Calculated properties

Compound, Symmetry, Case, Theory, Remark, Result, expt.
Ga4S4TeSe, Imm2, -, HISS, -, calculated smallest valence-to-conduction band gap at the same k-point 3.442 eV, -
Li2AlIrO4, P2/m, -, revM11, -, calculated smallest valence-to-conduction band gap at the same k-point 9.816 eV, -
chalcopyrite BeGeP2, -, -, DFT-PBEsol, -, calculated smallest valence-to-conduction band gap at the same k-point 1.104 eV, -
BeSe, P42/mnm, uniaxial strain ∥ [001]: -1%, PBEsol0, -, calculated smallest valence-to-conduction band gap at the same k-point 4.992 eV; energy relative to the unstrained structure 0.905 meV per atom; longitudinal stress in uniaxial tension (+) or compression (−) -1.474 GPa, "unstrained BeSe (zincblende, F-43m): smallest direct gap = 5.5 eV (direct gap at zone centre)"
CdPb2S3, Immm, ε_biax = +1.6% in the (001) plane, v2-sregTM, -, calculated smallest valence-to-conduction band gap at the same k-point 1.350 eV, -
GaAl2P3, I-4m2, 1 GPa, PBE0, -, calculated smallest valence-to-conduction band gap at the same k-point 3.272 eV, -
Mg3VO4, P2/c, -, GW (G0W0@r²SCAN), -, calculated smallest valence-to-conduction band gap at the same k-point 3.287 eV, -
Y3GaO6, Cmc21, 4 GPa, DD-r²SCANH+SOC, -, calculated smallest valence-to-conduction band gap at the same k-point 6.900 eV, "Y3GaO6 (Cmc21) at ambient pressure: band gap = 5.49 eV (powder, UV-visible absorption)"
NaLiSe, P4/nmm, -, mTASK, -, calculated smallest valence-to-conduction band gap at the same k-point 5.827 eV, -
LaCuS2, P3m1, -, optB88-vdW, -, calculated smallest valence-to-conduction band gap at the same k-point 1.946 eV, -
AgAlS2, R-3m, -, GW (G0W0@HSE06), -, calculated smallest valence-to-conduction band gap at the same k-point 3.788 eV, "AgAlS2 (chalcopyrite, I-42d): band gap = 3.13 eV"
ordered Cs0.5K0.5H, R3m, constrained to the RbKH2 lattice, DD-r²SCANH, -, calculated smallest valence-to-conduction band gap at the same k-point 5.204 eV, -
ordered ZrS0.5Se1.5, Pm, -, DFT-r2SCAN, -, calculated smallest valence-to-conduction band gap at the same k-point 0.949 eV, -
CaSnF6, P312, at 8 GPa, QSGW, -, calculated smallest valence-to-conduction band gap at the same k-point 11.96 eV, -
FrInO2, I-42d, -, DFT-HSE06, -, calculated smallest valence-to-conduction band gap at the same k-point 3.098 eV, -
HfSiO4, I41/amd, ε_biax = +3% in the (001) plane, DSH, -, calculated smallest valence-to-conduction band gap at the same k-point 8.706 eV, -
Rb2CaThO4, P2/m, ε_biax = +2.4% in the (010) plane, HISS, -, calculated smallest valence-to-conduction band gap at the same k-point 5.261 eV, -
KRb3Ag4Se4, I4mm, +3.6% shear strain between [001] and [110], r²SCANh, -, calculated smallest valence-to-conduction band gap at the same k-point 1.498 eV; energy relative to the unstrained structure 1.119 meV per atom; shearing stress (τ) 0.360 GPa, -
SrLi2SiTe4, I-42m, -, DFT-PBEsol, -, calculated smallest valence-to-conduction band gap at the same k-point 0.446 eV, -
ordered ZnS0.2Se0.8, R3m, ε_biax = -2.4% in the (11-20) plane, DFT-HSE06, -, calculated smallest valence-to-conduction band gap at the same k-point 2.554 eV, "ZnS0.2Se0.8 (P63mc): band gap = 2.84 eV (nanostructure, UV-vis absorption edge)"
Na2SrAsF, P4/mmm, -, GW (G0W0@PBEsol), -, calculated smallest valence-to-conduction band gap at the same k-point 1.503 eV, -
two-layer pseudowollastonite (CaSiO3), -, -, DFT-HSE06, -, calculated smallest valence-to-conduction band gap at the same k-point 6.511 eV, -
HgGa2Se2, R-3m, -, DFT-HSE06, doubtful: it relaxed to a cell whose proportions differ from the given one's by over 8%, calculated smallest valence-to-conduction band gap at the same k-point 2.248 eV, -
Ba2CaSeO6, Fm-3m, -, WC, -, calculated smallest valence-to-conduction band gap at the same k-point 2.363 eV, -
AlB5N6, P3m1, 10 GPa, r²SCAN-L, -, calculated smallest valence-to-conduction band gap at the same k-point 4.992 eV, -
Ba2ZnTe2F2, P-4m2, +2.25% shear strain between [001] and [100], DFT-HSE06, -, calculated smallest valence-to-conduction band gap at the same k-point 2.398 eV, -
HfTiO4, P-421m, -, DFT-HSE06, -, calculated smallest valence-to-conduction band gap at the same k-point 4.081 eV, -
Pb2MgSnSe4, P2/m, -, TASK, -, calculated smallest valence-to-conduction band gap at the same k-point 0.628 eV, -
SrNiF6, R-3m, -1.5% biaxial strain in the (11-20) plane, r²SCAN+rVV10, -, calculated smallest valence-to-conduction band gap at the same k-point 2.163 eV, -
RbCdCl3, P63/mmc, ε_biax = -0.75% in the (10-10) plane, DFT-r2SCAN, -, calculated smallest valence-to-conduction band gap at the same k-point 4.227 eV, -
cinnabar (HgS), -, ε_biax = +0.8% in the (11-20) plane, SCAN0, -, calculated smallest valence-to-conduction band gap at the same k-point 3.231 eV, "unstrained HgS (cinnabar (alpha), P3121): band gap = 2.1 eV (direct)"
Fr4Na4Te3Se, I4mm, uniaxial strain ∥ [110]: +1%, DFT-HSE06, -, calculated smallest valence-to-conduction band gap at the same k-point 2.478 eV; energy relative to the unstrained structure 0.252 meV per atom; longitudinal stress in uniaxial tension (+) or compression (−) 0.220 GPa, -